crystal & space group & system & method & volume per atom [A^3/atom] & measured \\
\hline
orthorhombic SiGe7 & Amm2 & - & GGA-PBE & 23.3 & - \\
trigonal Cs2RbGe3I9 & P-3m1 & - & PET-OMAD-S (machine-learned potential) & 39.5 & - \\
orthorhombic CrSBr & Pmmn & uniaxial [001] strain of -1.6% & rev-vdW-DF2 & 21.8 & - \\
monoclinic ZrSi2N4 & P2_1/m & - & GFN1-xTB (tight binding) & 12.8 & - \\
TaP & I41md & -4.5% uniaxial strain along [100] & r²SCAN & 15.5 & - \\
monoclinic SnPbCd2Zn4Te8 & Pm & - & r²SCAN & 32.7 & - \\
cubic Ir & Fd-3m & - & GGA-PBEsol & 15.2 & Ir (Fm-3m): volume = 14.15 Å³/atom (diffraction) \\
orthorhombic TlGaSe2 & I222 & uniaxial [010] strain of +1% & GGA-PBE & 27.7 & unstrained TlGaSe2 (I4/mcm): volume = 26.01 Å³/atom (diffraction) \\
monoclinic GeSi3 & C2/m & - & GGA-PBEsol & 20.6 & - \\
HfNi2Sb & P63/mmc & -1.5% biaxial strain in the (11-20) plane & GGA-PBE & 15.7 & - \\
L12 FePd3 & - & +1.6% (110) biaxial strain & MACE-MPA-0 (machine-learned potential) & 15.1 & - \\
LiNb2AgO6 & R32 & +2% uniaxial strain along [0001] & PET-OMat-S (machine-learned potential) & 12.0 & - \\
trigonal CdHgZnSe3 & P3m1 & - & PET-OMat-S (machine-learned potential) & 28.0 & - \\
tetragonal MgBa2Ca2Pd3O8 & P4/mmm & - & GGA-PBEsol & 15.6 & - \\
orthorhombic Sr2ZrSnO6 & Amm2 & - & SevenNet-0+D3(BJ) (machine-learned potential) & 14.1 & - \\
cubic YHF & F-43m & at p = 12 GPa & LDA & 11.2 & - \\
fluorite HfH2 & Fm-3m & - & r²SCAN & 8.6 & HfH2 (I4/mmm): volume = 8.77 Å³/atom (diffraction) \\
6H-SiC & - & initial space group P63mc, form 2 & Tersoff (force field) & 10.4 & volume = 10.36 Å³/atom (6-layer polytype, diffraction) \\
orthorhombic Ga4As3Bi & Pmm2 & +0.75% (001) biaxial strain & SevenNet-0 (machine-learned potential) & 26.0 & - \\
orthorhombic TiSi & Cmmm & - & RPBE & 14.9 & - \\
orthorhombic MoWN2 & Pmm2 & - & GGA-PBE & 10.3 & - \\
Al4PAs2Sb & Pmm2 & +3% biaxial strain in the (001) plane & GGA-PBEsol & 24.3 & - \\
monoclinic Zr6AlSb & C2/m & -1% (001) biaxial strain & SevenNet-l3i5 (machine-learned potential) & 21.9 & - \\
tetragonal Cu2Mn2AsPb & P4mm & - & GGA-PBEsol & 15.9 & - \\
trigonal MgZn3O4 & P3m1 & +1% (0001) biaxial strain & PBEsol+D3 & 11.8 & - \\
hexagonal ZnSe & - & - & PET-MAD-S 1.6+D3(BJ) (machine-learned potential) & 22.4 & volume = 22.39 Å³/atom (diffraction) \\
trigonal Zn2SSe & P3m1 & -0.75% (0001) biaxial strain & PET-MAD-S 1.6 (machine-learned potential) & 21.0 & - \\
rhombohedral Li2TaNbO6 & R3 & R3 ordering, 12% unlike pairs & MACE-MPA-0+D3(BJ) (machine-learned potential) & 12.3 & - \\
InGaSb2 & P3m1 & - & LDA & 30.7 & - \\
CuBiS2 & R3m & - & AM05 & 23.2 & CuBiS2 (Pnma): volume = 21.85 Å³/atom (diffraction) \\
β-NaS & P6_3/mmc & +2% (0001) biaxial strain & GGA-PBE & 23.4 & unstrained NaS (R-3m): volume = 26.23 Å³/atom (diffraction) \\
tetragonal KMgSb & P4/nmm & -1.5% (001) biaxial strain & LDA & 29.4 & unstrained KMgSb (P4/nmm): volume = 31.65 Å³/atom (diffraction) \\